First-principles data

According to PBEsol, BaGa2Se4 [Cccm] (+2.25% biaxial strain in the (010) plane) has a calculated smallest direct gap of 1.977 eV. According to M06-HF, Pb2Zn3S5 [R3m] (at 6 GPa) has a calculated smallest direct gap of 6.207 eV. At the HSE06 level, antifluorite dimagnesium germanide (+1% biaxial strain in the (111) plane) shows a calculated smallest direct gap of 1.565 eV, an energy relative to the unstrained cell of 1.747 meV/atom and a mean in-plane stress, positive in tension of 1.273 GPa. Experimentally, unstrained Mg2Ge (fluorite, Fm-3m) has a smallest direct gap of 1.6 eV (Γ15 to Γ1 transition, from optical spectra). According to rSCAN, moganite (silicon(IV) oxide) has a calculated smallest direct gap of 6.718 eV. Experiment gives SiO2 (P42/mnm) an optical gap of 8.75 eV (single crystal, 290 K, optical absorption threshold). According to AM05, lithium bromide (LiBr) [P6_3mc] (at 3 GPa) has a calculated smallest direct gap of 5.285 eV. In experiments on LiBr (NaCl structure, Fm-3m) at ambient pressure, the band gap is 7.95 eV. According to evGW0@PBEsol, BaZnAsF [P4/nmm] has a calculated smallest direct gap of 1.023 eV. According to HSE06+D3(BJ), C2Cl6Br5SeTa [Cmc2_1] has a calculated smallest direct gap of 2.849 eV. At the PBEsol0 level, In2AlGaSe6 [P1] shows a calculated smallest direct gap of 2.553 eV. According to HSE06, Fr3KBrCl3 [Amm2] has a calculated smallest direct gap of 5.281 eV and a median energy of the optical transitions of 11.53 eV. According to GW (G0W0@r2SCAN), LiTaS3 [Pnma] (+3% biaxial strain in the (010) plane, other dimensions held) has a calculated smallest direct gap of 2.035 eV. At the HSE06+D3(BJ) level, C16H11ClO [P1] (+0.5% biaxial strain in the (001) plane) shows a calculated smallest direct gap of 3.060 eV and a hole mass (harmonic mean over directions) of 2.662 m_e. At the HSE06 level, Ba2CdPBi [Cmc2_1] shows a calculated smallest direct gap of 0.902 eV and a median energy of the optical transitions of 3.414 eV.